With DFT-PBEsol, we obtain for B1 LiCl ((111) plane strained biaxially by +1%) (remark: without LO-TO splitting) a highest phonon wavenumber at q = 0 (without LO–TO splitting) of 199 cm⁻¹. Experiment gives LiCl (Fm-3m) a highest zone-centre phonon of 201 cm⁻¹ (film, far-infrared transmission).
Calculations on rhombohedral LaAlO₃ ((11-20) plane strained biaxially by +1%) with PET-OMat-S (machine-learned potential) yield an E(ε) − E(0) of 2.183 meV per atom and a ⟨σ_∥⟩ (tension positive) of 3.444 GPa.
Calculations on Ga₂Al₂P₃As (space group Pm, monoclinic) ((100) plane strained biaxially by +2.4%) with rSCAN yield an electron band mass of 0.14 m_0.
Calculations on hexagonal diamond Si with SCAN yield a lowest zone-centre optic mode frequency (negative when imaginary) of 119.6 cm⁻¹.
Calculations on Cd₂SSe (space group P-4m2, tetragonal) ((001) plane strained biaxially by -1.5%) with vdW-DF-cx (remark: without LO-TO splitting) yield a highest phonon wavenumber at q = 0 (without LO–TO splitting) of 257 cm⁻¹.
Calculations on orthorhombic tridymite (SiO₂) (space group C222₁, orthorhombic) (uniaxial strain ∥ [100]: +1%) with DFT-PBE yield an electron band mass of 0.56 m_0. In experiments on SiO2 (amorphous), the electron mass is 0.5 m_e (film, tunnelling effective mass, thermally grown thin oxide, Fowler-Nordheim tunnelling).
With hybrid DFT (HSE06), we obtain for Pb₂SbVO₆ (space group Amm2, orthorhombic) a maximum local spin moment of 1.740 μB.
Calculations on CaMgAsBr (space group Pmm2, orthorhombic) with DFT-PBEsol (remark: doubtful: differences from other cells or methods may come from unequal k-meshes, smearings or other settings) yield a mean high-frequency relative permittivity of 5.346 and an orientationally averaged refractive index in the long-wavelength limit of 2.312.
With DFT-PBE, we obtain for HfTiSe₄ (space group P-4m2, tetragonal) a formation enthalpy of -0.88 eV/atom.
Calculations on infinite-layer CaFeO₂ (space group P4/mmm, tetragonal) with RPBE yield a net magnetization of 0.80 μB per atom.
With DFT-PBE, we obtain for a sheet of Sb2SeTe2 (+2% biaxial strain in its plane) an E(ε) − E(0) of 5.668 meV per atom and an average in-plane stress σ_2D (+ tensile, − compressive) of 1.441 N/m.
With DFT-PBE, we obtain for Ge7Si3 (space group R3m) (+4.5% uniaxial strain along [0001], other dimensions held) an average nearest-neighbor distance ⟨d_NN⟩ of 2.471 Å, a minimum first-shell distance around Ge of 2.469 Å and a longest center-to-vertex distance in the Ge coordination polyhedron of 2.582 Å.
Calculations on InGaZnO₄ (space group R3m, rhombohedral) (uniaxial strain ∥ [11-20]: -0.5%) with SevenNet-l3i5 (machine-learned potential) yield an E(ε) − E(0) of 0.135 meV per atom and a uniaxial normal stress (compression negative) of -0.710 GPa.
With PET-OMat-S+D3(BJ) (machine-learned potential), we obtain for RbCuTiN₂ (space group P-4m2, tetragonal) an average volume per atom of 16.4 A^3/atom.
With DFT-PBEsol, we obtain for Sc₃SnC (space group Pm-3m, cubic) a lattice parameter a of 4.480 Å, a density of 4.906 g/cm³ and an average nearest-neighbor distance ⟨d_NN⟩ of 2.425 Å. As measured, it has a = 4.516 Å (cubic antiperovskite).
Calculations on NaCl-type SrO with revPBE+D3(BJ) yield a theoretical bandgap energy of 3.43 eV. As measured, SrO (Fm-3m) has a band gap of 6.0 eV.
Calculations on LaTa₃O₉ (space group C2/m, monoclinic) with PBE0@PBE yield a theoretical bandgap energy of 4.84 eV. Measurements on LaTa3O9 (perovskite) find a band gap of 3.87 eV.
With DFT (r2SCAN), we obtain for a nanosheet of W₂S₃Se (remark: doubtful) a conduction band minimum below the vacuum level of 3.70 eV.
Calculations on cubic Laves phase ErAl₂ with WC yield a theoretical bandgap energy of 0.00 eV.
With rev-vdW-DF2, we obtain for Si5C4Ge (space group I-4) (remark: doubtful) an electron band mass of 0.25 m_0.
Calculations on Cd₄As₂Se (space group P-6m2, hexagonal) with MACE-MPA-0 (machine-learned potential) yield a VRH shear modulus G of 11.12 GPa, a Hill Young's modulus E_H of 30.44 GPa, an elastic constant C11 of 58.55 GPa, an elastic constant C12 of 40.06 GPa, an elastic constant C13 of 18.71 GPa and an elastic constant C33 of 75.07 GPa.
Calculations on Na₄SeSO₈ (space group F222, orthorhombic) (uniaxial strain ∥ [100]: -2.4%) with DFT-PBEsol yield a theoretical E_g (direct) of 3.872 eV.
Calculations on Mn21Ge2C6 (space group Fm-3m) with DFT-PBE yield a formation enthalpy of -0.06 eV/atom.
Calculations on Mo₂CoNiSi₈ (space group P2/m, monoclinic) (under an applied pressure of 4 GPa) with DFT-PBE yield a longest center-to-vertex distance in the Mo coordination polyhedron of 2.727 Å and a relative volume change of -2.323 %.